formula	symmetry	lab value	method	volume [Å³ per atom]
tetragonal VNiSb	P4/nmm	-	DFT-r2SCAN	15.6
orthorhombic LaPdAl2	Cmcm	-	DFT-r2SCAN	21.9
monoclinic Ta3Fe	P21/m	-	DFT-r2SCAN	16.4
orthorhombic Sr2CuGe3	Fmmm	-	DFT-r2SCAN	23.9
tetragonal Zr2AuAl2	P4/mbm	-	DFT-r2SCAN	18.8
tetragonal ordered TiPdAuIn0.5Al0.5	P-4m2	-	DFT-r2SCAN	16.4
Na2LiTlCl4	Cmcm	-	r²SCAN+rVV10	23.5
monoclinic Li3V2(PO4)3	P21/c	volume = 11.12 Å³/atom (diffraction)	r²SCAN+U	11.2